Simulation summary

Q: What does r²SCAN+rVV10 give for ZrSnS3Se (P3m1)?
A: The electron effective mass m* is 0.57 m_e.

Task: estimate the DFT (LDA) result for GaAlB2N4 (Amm2) (+2% uniaxial strain along [100], other dimensions held).
Answer: hole effective mass m_h* harmonically averaged over directions 0.654 m_e

Task: estimate the MACE-MPA-0 (machine-learned potential) result for MnFePtNi (Cmmm).
Answer: lowest q = 0 optical phonon frequency ν_opt (minus sign if imaginary) 77.29 cm^-1

Task: estimate the DFT (LDA) result for Al2PAs (P3m1) (under biaxial strain of +2% in the (0001) plane).
Answer: (0001) out-of-plane strain -1.057 %

Task: estimate the PET-OMAD-S (machine-learned potential) result for Pt2SnSi (Pmn2_1) (under biaxial strain of +2% in the (001) plane, other dimensions fixed).
Answer: strain energy 13.69 meV/atom and mean in-plane stress (negative in compression) 6.127 GPa

Q: What does HSE06@PBE give for an isolated sheet of YTe2I2?
A: The calculated E_g is 1.67 eV.

Task: estimate the DFT-PBE result for InGa2AlO6 (Cm).
Answer: electron effective mass m* 0.25 m_e

Q: What does PET-OMat-S (machine-learned potential) give for MoNBr (Cmmm) (at 6 GPa)?
A: The volume is 15.7 Å3/atom.

Task: estimate the DFT-PBEsol result for Si5Ge2Sn3 (Cm) (under biaxial strain of +2% in the (001) plane).
Answer: calculated E_g 0.00 eV

Q: What does DFT-PBEsol give for CsTiBr3 (P6_3/mmc) (under biaxial strain of +3% in the (0001) plane)?
A: The volume is 31.4 Å3/atom.
When unstrained CsTiBr3 (P63/mmc) is measured, the volume is 32.27 Å³/atom (diffraction).

Task: estimate the DFT-PBEsol result for Ca2HfZrO6 (I4/m) (remark: doubtful).
Answer: hole effective mass m_h* harmonically averaged over directions 0.800 m_e

Q: What does SCAN give for LuTaO4 (Cmmm) (remark: doubtful)?
A: The electron effective mass m* is 0.92 m_e.

Task: estimate the GW (G0W0 from PBE) result for InGaN2 (P3m1).
Answer: calculated lowest direct band-gap energy E_dir 0.786 eV
As measured, In0.5Ga0.5N (alloy, wurtzite, P63mc) has a band gap of 1.75 eV (film, 295 K, optical absorption).

Task: estimate the DFT-PBEsol result for LiLaCdAs2 (Pmmm).
Answer: Hill-averaged shear modulus G_H 36.21 GPa, Young's modulus (Voigt–Reuss–Hill average) 91.52 GPa, Poisson's ratio (Voigt–Reuss–Hill average) 0.264, longitudinal sound velocity v_l (polycrystalline) 4.196 km/s, shear sound speed (polycrystalline) 2.377 km/s and Θ_D (elastic) 284.6 K

Task: estimate the PBEsol+SOC result for TaNb2C3 (C2/m) (C2/m-type ordering).
Answer: near-Fermi-level density of states (DOS, window half-width ≈ 0.4 eV) 0.357 states/eV per atom

Q: What does HSE06@PBE give for tetragonal BiOCl?
A: The calculated lowest direct band-gap energy E_dir is 4.092 eV.
Experimentally, BiOCl (P4/nmm) has a smallest direct gap of 3.5 eV (298 K, optical absorption).

Task: estimate the PBE+D3 result for 1T-SnSe2 (+2% [1-100] uniaxial strain).
Answer: strain energy 2.737 meV/atom and uniaxial stress σ (positive in tension) 1.685 GPa

Task: estimate the DFT-PBEsol result for a sheet of TlBr.
Answer: EA 2.45 eV

Q: What does PET-MAD-S 1.6+D3(BJ) (machine-learned potential) give for SnTiS4 (P3m1)?
A: The lowest q = 0 optical phonon frequency ν_opt (minus sign if imaginary) is 28.97 cm^-1.

Q: What does DFT-PBEsol give for Ag6InSn (P4/mmm) (-4.5% biaxial strain in the (001) plane) (remark: doubtful)?
A: The strain energy is 25.79 meV/atom.

Task: estimate the DFT-PBEsol result for Nb3Mo3C4 (P4mm) (under biaxial strain of -0.8% in the (001) plane).
Answer: calculated E_g 0.00 eV

Q: What does r²SCAN+D3(BJ) give for ScGaTe3 (P3m1)?
A: The crystal density is 5.186 g/cm^3, the mean nearest-neighbour (NN) spacing is 2.747 Å, the length of lattice vector a is 4.158 Å, the c is 10.64 Å and the mean distance d_avg of the 6 nearest atoms from the Ga site is 2.868 Å.

Task: estimate the DFT-PBEsol result for rock-salt RbBr (remark: without LO-TO splitting).
Answer: highest-frequency Γ mode without LO–TO splitting 85 cm^-1
Measurements on RbBr (Fm-3m) find a highest zone-centre phonon of 88 cm⁻¹ (film, far-infrared transmission).

Task: estimate the PBE0 result for Tl2InSbS4 (I-42m).
Answer: calculated E_g 2.27 eV

Q: What does DFT-PBE give for zinc-blende GaAs (-1% [001] uniaxial strain)?
A: The crystal density is 5.026 g/cm^3, the mean nearest-neighbour (NN) spacing is 2.494 Å, the minimum first-shell coordination distance d_min of Ga is 2.494 Å, the distance from gallium to the furthest atom in its first coordination sphere is 2.494 Å and the mean lateral strain ε_lat is 0.309 %.
In experiments on unstrained GaAs (F-43m), the density is 5.32 g/cm³ (semi-insulating).

Task: estimate the DFT-r2SCAN result for L12 HfAl3 (Pm-3m).
Answer: calculated E_g 0.00 eV
As measured, HfAl3 (I4/mmm) has a band gap of 0 eV (metallic, no gap).

Q: What does PET-MAD-S 1.6 (machine-learned potential) give for SnGeBi2Te5 (Cm) (remark: without LO-TO splitting)?
A: The highest-frequency Γ mode without LO–TO splitting is 140 cm^-1.

Q: What does DFT-PBEsol give for HfWTi2O8 (Cmm2)?
A: The calculated E_g is 0.00 eV.

Task: estimate the DFT-PBEsol result for Nb6AlIn (Pm-3).
Answer: near-Fermi-level density of states (DOS, window half-width ≈ 0.2 eV) 1.504 states/eV per atom

Q: What does DFT-r2SCAN give for Nb3Mo3Co7 (R3m) (-2% [0001] uniaxial strain)?
A: The volume is 12.8 Å3/atom.

Q: What does PBE+D3(BJ) give for AuAlBr4 (R-3m)?
A: The formation energy is -0.50 eV atom⁻¹.

Task: estimate the DFT (LDA) result for Sc2ZrAs2Se2 (Pmmm) (under biaxial strain of -2% in the (001) plane).
Answer: near-Fermi-level density of states (DOS, window half-width ≈ 0.2 eV) 0.367 states/eV per atom, strain energy 14.76 meV/atom and mean in-plane stress (negative in compression) -5.739 GPa